Computed values

* trigonal cobalt aluminum germanide (Co2Al2Ge) [P-3m1]: SevenNet-0 (machine-learned potential) formation energy -0.5 eV/atom
* tetragonal strontium gold copper silicide (SrAuCuSi2) [I-4m2], +0.8% [001] uniaxial strain: r2SCAN mean transverse strain -0.265 %
* rhombohedral niobium vanadium carbide (NbV2C2) [R-3m]: r2SCAN resistivity at 300 K 17 μΩ cm
* orthorhombic CuTe, +4.5% biaxial strain parallel to (001): HSE06+D3(BJ) volume 21 Å³/atom [experiment: unstrained CuTe (Pmmn): volume = 21.37 Å³/atom (diffraction)]
* CaAu3B [P4mm]: PBEsol (remark: without LO-TO splitting) highest zone-center phonon 497 cm-1
* hexagonal barium palladium arsenide (BaPdAs) [P-6m2]: r2SCAN lattice constant a 4.356 Å, lattice constant c 4.786 Å, density 6.728 g/cm³, mean distance to the nearest neighbour 2.834 Å
* monoclinic aluminum tin oxide (Al4SnO8) [C2/m]: LDA electron effective mass 0.41 m_e
* orthorhombic ordered Hf0.2Zr0.8 [Immm], +2% biaxial strain parallel to (010): TM density of states within about 0.2 eV of the Fermi level 0.905 states/eV per atom, energy relative to the unstrained cell 11.12 meV/atom, mean in-plane stress, positive in tension 3.890 GPa